DFT results

compound  space group  case  method  remark  result  experiment
monoclinic ZnI2O6  P2_1, No. 4  (001) biaxial strain, ε = +1.5%  AM05  doubtful: it relaxed to a cell whose proportions differ from the given one's by over 8%  V/N 14.1 Å^3/atom  -
cubic double perovskite Ba2CaMoO6  -  (001) biaxial strain, ε = +3%  PET-OMat-S (machine-learned potential)  -  V/N 15.9 Å^3/atom  unstrained Ba2CaMoO6 (Fm-3m): volume = 14.71 Å³/atom (diffraction)
monoclinic ordered CoNiGe0.5Si1.5  Pm, No. 6  (001) biaxial strain, ε = -1.5%  r2SCAN meta-GGA  -  average DOS within approximately ±0.2 eV of the Fermi level 0.344 states/eV per atom  -
monoclinic ordered Ge2.5Si0.5N4  Pm, No. 6  under uniaxial strain of +2.25% in the [010] direction  DFT (PBE)  -  distance from silicon to the furthest atom in its first coordination sphere 1.815 Å; strain averaged over the two transverse directions -0.434 %  -